First-principles data

Within r2SCAN, neutral boron in an interstitial position in Sn7Fe3 in Im-3m (40-atom cell) is found to have a maximum host-atom displacement Δr_max of 0.487 Å.
Within M06-2X, wolframite-type nickel tungstate (remark: not the ground state) is found to have a computed maximum bandgap in the neighbourhood of the Fermi energy of 7.263 eV, a computed ε(lowest unoccupied) − ε(highest occupied) of 7.263 eV and a highest spin magnetic moment among all atomic sites of 1.792 μB. In the lab, NiWO4 (P2/c) shows a band gap of 3.0 eV (monoclinic wolframite, powder, 300 K, optical absorption) and an ordered moment of 2.25 μB (for Ni, by neutron diffraction, on a single crystal).
Within HISS, the (10-11) surface of Nb3W2Mo2 in R-3m (11.5 Å film) is found to have a computed bandgap of 0.00 eV.
The (110) surface of Rh5Ti4Mg in P4/mmm (6.6 Å film) was studied in HSE06, where its work function equals 4.42 eV.